DFT results

## calomel (HgCl), biaxial ε_∥ = -1%, (100) plane
rev-vdW-DF2 results
remark: doubtful
direction-averaged hole mass m_h (harmonic mean): 1.100 m_e

## TaW4CN4 [P-6m2], (0001) plane strained biaxially by +3%, remaining dimensions unchanged
revPBE results
remark: doubtful: the k-mesh, or the interpolation on it, may be too coarse
DOS within ~0.2 eV of E_F: 0.429 states/eV per atom

## Ti3VO8 [Cm]
r2SCAN results
remark: doubtful: it includes the strain energy of another functional's geometry
enthalpy of formation: -3.13 eV atom⁻¹

## Au4InBi [P-6m2], under 8 GPa pressure
PBE results
lattice parameter along the a axis: 4.875 Å
lattice constant c: 5.766 Å
crystallographic density D_x: 15.55 g cm⁻³
mean distance to the closest neighbouring atom: 2.815 Å
average distance from the Au site to its first coordination shell: 3.076 Å

## HfSiC2 [P3m1], P3m1 order with 38% unlike pairs
PBE results
theoretical E_gap: 0.73 eV

## In4GaAlN6 [Cm], +1% [001] uniaxial strain
PBEsol results
cell volume per atom: 13.9 Å³ per atom

## HgGa2S4 [C2]
PBEsol results
cell volume per atom: 22.2 Å³ per atom
experimental value: HgGa2S4 (I-4): volume 22.21 Å³/atom (diffraction)

## Sn3SiO8 [Cmmm], +3% uniaxial strain along [001]
PW91 results
E_strain: 9.422 meV/atom
uniaxial stress σ (positive in tension): 8.418 GPa